Computed values

formula	symmetry	case	method	remark	result	measured
indium monosulfide	-	sheet, ε = +2.4% along the shortest lattice translation, zero transverse strain	DFT-PBEsol	-	CBM depth below vacuum 4.66 eV	-
ordered Hf$_{0.4}$Zr$_{0.6}$C	R$\bar{3}$m, No. 166	-	PET-OMat-S (machine-learned potential)	-	incompressibility 225 GPa	-
ordered Sn$_{0.5}$Ge$_{0.25}$Si$_{0.25}$	R3m, No. 160	at 1 GPa	PBEsol0	-	calculated energy gap 1.14 eV	-
SnSSe	-	sheet	DFT (r2SCAN)	doubtful	ionization energy 6.60 eV	-
ordered SnSSe$_{0.5}$Te$_{0.5}$	P3m1, No. 156	-	PBE+D3(BJ)	-	V/N 25.1 Å3/atom	-
K4SrSe2F2	P4/mmm	-	PBE0@PBE	-	calculated E$_g$^dir 2.942 eV	-
Cu$_2$AgSn	Fm$\bar{3}$m, No. 225	under +1.5% shear between [110] and [001]	DFT-PBEsol	-	electronic density of states near the Fermi level (within about 0.2 eV) 0.214 states/eV per atom; ⟨v$_F$⟩ 12.38 10⁵ m/s; E$_{strained}$ − E$_{unstrained}$ 0.637 meV per atom; shear component of the stress tensor 0.904 GPa	-
Ba$_2$HfTaO$_6$	P4/mmm, No. 123	-3.6% axial strain along [001] at fixed cross-section	DFT (r2SCAN)	doubtful: the k-mesh, or the interpolation on it, may be too coarse	electronic density of states near the Fermi level (within about 0.2 eV) 0.191 states/eV per atom	-
ordered Mg$_{0.5}$Zn$_{0.5}$O	Cm, No. 8	-	DFT-PBE	-	calculated E$_g$^dir 1.879 eV	Mg0.5Zn0.5O (alloy, P63mc): band gap = 4.5 eV (film)
NaMnH$_3$	Pm$\bar{3}$m, No. 221	-0.75% isotropic strain within the (111) plane	DFT-PBEsol	not the ground state	largest local magnetic moment (spin contribution) 3.750 μ_B; E$_{strained}$ − E$_{unstrained}$ 0.466 meV per atom; average in-plane stress (tensile positive) -0.830 GPa	-
t-hafnium dioxide	-	-	DFT-PBEsol	-	formation enthalpy -3.64 eV atom⁻¹	HfO2 (phase not stated): formation enthalpy = -1146 kJ/mol, or -3.959 eV/atom
Zr$_5$Al$_2$C$_3$	R$\bar{3}$m, No. 166	-	PET-OMAD-S (machine-learned potential)	-	V/N 16.1 Å3/atom	-
AlNi	R$\bar{3}$m, No. 166	-	DFT-PBE	-	theoretical density 5.644 g/cm^3; nearest-neighbor distance averaged over all atoms 2.509 Å; lattice constant a 2.730 Å; c-axis lattice parameter 11.71 Å; average distance from the Ni site to its 12 nearest neighbors 2.620 Å	AlNi (Pm-3m): density = 5.86 g/cm³
cobalt aluminide	R$\bar{3}$m, No. 166	-	DFT-PBE	-	theoretical density 5.739 g/cm^3; nearest-neighbor distance averaged over all atoms 2.500 Å; lattice constant a 2.715 Å; c-axis lattice parameter 11.68 Å; shortest interatomic distance involving Co 2.500 Å	CoAl (B2, Pm-3m): density = 6.14 g/cm³ (from lattice parameters)
LiBaH3	Pm-3m	-	PET-MAD-S 1.6 (machine-learned potential)	-	incompressibility 35 GPa	-
Bi2Te3-type diindium tritelluride	-	-	PBE+D3(BJ)	-	V/N 29.7 Å3/atom	In2Te3 (F-43m): volume = 35.18 Å³/atom (diffraction)
SbAlO$_3$	P4mm, No. 99	at 0.5 GPa	DFT (LDA)	-	CBM effective mass 0.32 m0	-
BiIn$_3$O$_6$	R3, No. 146	+2% (0001) biaxial strain, out-of-plane dimension fixed	DFT-PBEsol	-	calculated E$_g$^dir 2.184 eV	-
HfMoN$_2$	P$\bar{6}$m2, No. 187	-	r²SCAN+D3(BJ)+SOC	-	electronic density of states near the Fermi level (within about 0.2 eV) 0.553 states/eV per atom; ⟨v$_F$⟩ 2.656 10⁵ m/s	-
NaAgH$_2$O$_2$	Pma2, No. 28	-	SevenNet-0 (machine-learned potential)	doubtful: it relaxed to a cell whose proportions differ from the given one's by over 8%	formation enthalpy -0.95 eV atom⁻¹	-
otavite (CdCO3)	R-3c	-	DFT (LDA)	-	hole effective mass m$_h$* harmonically averaged over directions 1.554 m0	-
ZrVC$_2$	P4/mmm, No. 123	-	DFT-PBEsol	-	elastic stiffness constant C$_{13}$ 108.6 GPa; elastic stiffness constant C$_{33}$ 575.6 GPa; elastic stiffness constant C$_{44}$ 162.2 GPa; intraband plasma frequency ω$_p$ (isotropic average) 4.601 eV; intraband plasma energy for polarisation parallel to the basal plane 4.144 eV; ħω_p,c 5.400 eV	-
In2GaAlO4	P-3m1	-	SevenNet-l3i5 (machine-learned potential)	without LO-TO splitting	top zone-centre optical mode 641 cm⁻¹	-
γ''-iron mononitride	-	+2.4% (001) biaxial strain, out-of-plane dimension fixed	DFT-PBE	-	lowest zone-center optical phonon frequency (negative if imaginary) 575.4 cm⁻¹	-
WMo$_2$S$_4$TeSe	-	sheet, biaxial strain ε$_∥$ = -1.5%	GFN1-xTB (tight binding)	-	E$_{strained}$ − E$_{unstrained}$ 4.534 meV per atom; average in-plane stress σ$_{2D}$ (+ tensile, − compressive) -1.618 N/m	-
beta-lithium antimonide	-	+1.2% isotropic strain within the (111) plane	GW (G₀W₀@PBEsol)	-	calculated energy gap 1.26 eV	unstrained Li3Sb (β, Fm-3m): band gap = 1.25 eV
Mg$_6$As$_2$BiSb	Ama2, No. 40	-	DFT (r2SCAN)	-	hole effective mass m$_h$* harmonically averaged over directions 0.274 m0	-
ordered KSn$_{0.5}$Ge$_{0.5}$Cl$_3$	Pm, No. 6	-	HSE06@PBE	-	calculated E$_g$^dir 3.954 eV	-
HfNbN2	P-6m2	-	MACE-MPA-0 (machine-learned potential)	-	polycrystalline shear modulus in the Voigt-Reuss-Hill approximation 165.4 GPa; VRH-averaged elastic modulus E 421.9 GPa; elastic stiffness constant C$_{11}$ 538.9 GPa; elastic stiffness constant C$_{12}$ 189.5 GPa; elastic stiffness constant C$_{13}$ 210.9 GPa; elastic stiffness constant C$_{33}$ 514.2 GPa	-
Mn$_2$FeNi$_3$	Pmmm, No. 47	-	DFT-PBE	-	net magnetization 1.09 μ_B/atom	-
hexagonal close-packed tantalum metal	-	-	EAM (force field)	doubtful: it relaxed to a cell whose proportions differ from the given one's by over 8%; without LO-TO splitting	top zone-centre optical mode 127 cm⁻¹	-
NbSiC$_2$	P6$_3$mc, No. 186	-	PET-OMat-S (machine-learned potential)	-	V/N 12.5 Å3/atom	-